Benchmark for ThCuPO (P4/nmm)

### Lattice constant a
| source | value | notes |
|---|---|---|
| r²SCAN | 3.893 Å | calculated |
| experiment | 3.894 Å | - |

### Lattice constant c
| source | value | notes |
|---|---|---|
| r²SCAN | 8.305 Å | calculated |
| experiment | 8.283 Å | - |